{"compound": "TiPtTe4", "space_group": "P2/m", "method": "vdW-DF2", "magnetic moment per atom [μ_B/atom]": 0.04}
{"compound": "Mn3ZnC", "space_group": "Pm-3m", "system": "collinear AFM, moments changing sign from one (111) plane to the next", "method": "DFT (PBE)", "magnetic moment per atom [μ_B/atom]": 0.00, "observed": "Mn3ZnC (cubic perovskite, Pm-3m): saturation moment per atom = 0.942 μB (ferromagnetic cubic phase, extrapolated from 231 K)"}
{"compound": "PdFe", "space_group": "P4/mmm", "system": "in the unit cell of NiFe", "method": "DFT (PBE)", "magnetic moment per atom [μ_B/atom]": 1.47, "observed": "unstrained Fe0.5Pd0.5 (alloy, Fm-3m): saturation moment per atom = 1.586 μB"}
{"compound": "WVSeTe3", "space_group": "P3m1", "system": "(0001) plane strained biaxially by -1.2%", "method": "optB88-vdW", "magnetic moment per atom [μ_B/atom]": 0.15}
{"compound": "TiMn3O6", "space_group": "R3", "method": "r2SCAN meta-GGA", "magnetic moment per atom [μ_B/atom]": 0.30}
{"compound": "LaMn2Ge2", "space_group": "I4/mmm", "system": "collinear AFM, moments changing sign from one (110) plane to the next", "method": "DFT (PBEsol)", "magnetic moment per atom [μ_B/atom]": 0.12, "observed": "LaMn2Ge2 (I4/mmm): net moment = 0.624 μB/atom (roughly, the net moment of a noncollinear order, at 10 K, by SQUID magnetometry, on a single crystal)"}
{"compound": "FeCoPdNi", "space_group": "Pmmm", "method": "revPBE", "magnetic moment per atom [μ_B/atom]": 1.39, "observed": "Fe0.25Co0.25Ni0.25Pd0.25 (alloy, Fm-3m): saturation moment per atom = 1.478 μB (magnetization isotherm at 50 K)"}
{"compound": "CuCd2ZnO4", "space_group": "P3m1", "method": "DFT (PBEsol)", "magnetic moment per atom [μ_B/atom]": 0.07}
{"compound": "HfVP2", "space_group": "Imm2", "method": "rVV10", "magnetic moment per atom [μ_B/atom]": 0.15}
{"compound": "olivine FePO4", "space_group": "Pnma", "method": "DFT (PBEsol)", "remark": "not the ground state", "magnetic moment per atom [μ_B/atom]": 0.78}
{"compound": "CrHfCN", "space_group": "P4/mmm", "method": "DFT (PBEsol)", "magnetic moment per atom [μ_B/atom]": 0.56}
{"compound": "FeGe2", "space_group": "Fmmm", "system": "+2% biaxial strain in the (110) plane, other dimensions held", "method": "RPBE", "magnetic moment per atom [μ_B/atom]": 0.00}
{"compound": "PtNi", "space_group": "P-3m1", "method": "DFT (PBE)", "magnetic moment per atom [μ_B/atom]": 0.50, "observed": "PtNi (disordered, Fm-3m): saturation moment per atom = 0.25 μB (disordered, vibrating sample magnetometer)"}
{"compound": "CdSmPd", "space_group": "P-62m", "method": "DFT (PBEsol)", "magnetic moment per atom [μ_B/atom]": 1.98}
{"compound": "K6TiCr2F18", "space_group": "P321", "method": "r2SCAN meta-GGA", "magnetic moment per atom [μ_B/atom]": 0.15}
{"compound": "Ba2CoWO6", "space_group": "Fm-3m", "system": "under biaxial strain of +1.5% in the (001) plane, other dimensions fixed", "method": "DFT (PBE)", "magnetic moment per atom [μ_B/atom]": 0.30, "observed": "unstrained Ba2CoWO6 (Fm-3m): saturation moment per atom = 0.21 μB (in a saturating field, 1.6 K, pulsed-field magnetization)"}
{"compound": "SrSnCrNbO6", "space_group": "F-43m", "method": "r2SCANh", "remark": "not the ground state", "magnetic moment per atom [μ_B/atom]": 0.30}
{"compound": "MnPtNi6", "space_group": "P4/mmm", "method": "revPBE", "magnetic moment per atom [μ_B/atom]": 0.98}
{"compound": "TiZn2", "space_group": "P6_3/mmc", "system": "uniaxial [11-20] strain of -1%", "method": "TPSS", "magnetic moment per atom [μ_B/atom]": 0.42}
{"compound": "Ni2Tl3O4", "space_group": "Fddd", "method": "PBE+U", "magnetic moment per atom [μ_B/atom]": 0.03}
{"compound": "CoC2N2S2", "system": "2D slab, uniaxial ΔL/L_0 = +1.5% along the in-plane direction orthogonal to a shortest lattice vector", "method": "DFT (PBE)", "magnetic moment per atom [μ_B/atom]": 0.14}
{"compound": "iron platinum (FePt)", "space_group": "Imm2", "system": "[100], [010] shear strain component = +5.4%", "method": "DFT (PBEsol)", "magnetic moment per atom [μ_B/atom]": 1.58, "observed": "unstrained FePt (L1_0, P4/mmm): saturation moment per atom = 1.7 μB (approximate value, magnetometry)"}
{"compound": "Co3Ni3Cd2C2", "space_group": "P4mm", "system": "+1.5% biaxial strain in the (110) plane", "method": "DFT-LDA", "magnetic moment per atom [μ_B/atom]": 0.00}
{"compound": "AsVSe4", "space_group": "P-6m2", "method": "DFT-LDA", "magnetic moment per atom [μ_B/atom]": 0.13}
{"compound": "MnFePtNi", "space_group": "Pmmm", "system": "uniaxial [100] strain of -1.5%", "method": "TPSS", "magnetic moment per atom [μ_B/atom]": 1.85}
{"compound": "Fe4CoPtNi4", "space_group": "Pm", "system": "(001) plane strained biaxially by +3%", "method": "DFT (PBE)", "magnetic moment per atom [μ_B/atom]": 1.56}
{"compound": "PbBi2V2O9", "space_group": "Cmc2_1", "method": "PBE+U", "magnetic moment per atom [μ_B/atom]": 0.00}
{"compound": "RhCo", "space_group": "P-6m2", "method": "DFT (PBEsol)", "magnetic moment per atom [μ_B/atom]": 1.18}
{"compound": "Mn2MgF6", "space_group": "P-3m1", "method": "DFT (PBEsol)", "remark": "not the ground state", "magnetic moment per atom [μ_B/atom]": 1.11}
{"compound": "BiVS4", "space_group": "P-6m2", "method": "r2SCAN meta-GGA", "magnetic moment per atom [μ_B/atom]": 0.17}
{"compound": "ZrMnAuIn", "space_group": "P4mm", "system": "(110) plane strained biaxially by +1%", "method": "DFT (PBE)", "magnetic moment per atom [μ_B/atom]": 0.73}
{"compound": "Be3CuO4", "space_group": "Amm2", "method": "DFT (PBE)", "magnetic moment per atom [μ_B/atom]": 0.12}